Task: estimate the CHGNet 0.3.0 (machine-learned potential) result for the (001) surface plane of rutile RuO2 (9.3-Å-thick slab).
Answer: surface energy 1.15 J/m²

Task: estimate the PET-MAD-S 1.6 (machine-learned potential) result for the (001) surface plane of SrZrO3 (No. 62) (5.8-Å-thick slab).
Answer: surface energy 1.25 J/m²

Q: What does HSE06@PBE give for the (100) surface plane of ordered Ga0.6Al0.4P0.4As0.6 (No. 44) (4.0-Å-thick slab)?
A: The computed smallest direct gap is 2.567 eV.

Task: estimate the DFT-PBEsol result for the (11-20) surface of In2GaAl2As5 (R3m) (4.1 Å film).
Answer: surface energy 0.53 J/m²

Q: What does DFT-PBEsol give for a (110)-oriented film of ordered Zn0.5Cd0.5O (~9 Å thick ({100} of the parent cubic lattice)) (remark: doubtful)?
A: The density of states within about 0.2 eV of the Fermi level is 0.051 states/eV per atom.

Task: estimate the DFT-PBE result for a neutral Ti-on-Ba antisite (TiBa) in BaTiO3 (No. 6) (30 atoms per supercell).
Answer: mean outward shift of the defect site's first shell of neighbours -0.041 Å and largest shift of a host atom 0.217 Å

Q: What does PBE+SOC give for a neutral missing Ir atom (VIr) in IrCuAl4 (No. 97) (relative to the pure elements, supercell of 24 atoms)?
A: The formation energy is 2.58 eV.

Q: What does MACE-MPA-0+D3(BJ) (machine-learned potential) give for a 2D slab of HfPtS4 (No. 10) (3-layer) (remark: doubtful: the cells may differ in a second way, such as a distortion that only some of them made, so their differences needn't come from the stated change)?
A: The cleavage energy is 0.56 J/m².

Task: estimate the PBEsol+D3(BJ) result for the (001) surface plane of LiAlO2 (No. 92) (9.4-Å-thick slab).
Answer: computed smallest direct gap 3.826 eV

Q: What does PET-OMAD-S (machine-learned potential) give for a neutral H interstitial (H_i) in Ag2CuAl3 (No. 156) (relative to the pure elements, supercell of 24 atoms)?
A: The formation energy is 0.51 eV.

Task: estimate the PBE+D3(BJ) result for a 2D slab of ordered WS0.5Se1.5 (No. 12) (1 layer thick) (remark: doubtful).
Answer: electron affinity 3.37 eV

Task: estimate the DFT-r2SCAN result for NaMnO2 (No. 13).
Answer: largest spin moment on one atom 3.217 μB
In experiments on NaMnO2 (C2/m), the ordered moment is 2.92 μB (for Mn, neutron powder diffraction).

Task: estimate the r²SCAN+D3(BJ) result for ordered Ge0.5Si0.5O2 (No. 65).
Answer: volume 8.5 Å³ per atom

Task: estimate the PBEsol+D3(BJ) result for a neutral P-on-As antisite (PAs) (site 1 of 4) in ordered Ga0.8Al0.2P0.2As0.8 (No. 8) (relative to the pure elements, supercell of 30 atoms) (remark: doubtful: it includes the strain energy of another functional's geometry).
Answer: formation energy -0.23 eV

Q: What does DFT-PBE give for SrAl2Si2 (No. 164)?
A: The density of states within about 0.2 eV of the Fermi level is 0.132 states/eV per atom.

Task: estimate the DFT-PBE result for the (100) surface of Si2CN4 (Aea2) (13.8 Å film).
Answer: ionization potential 6.58 eV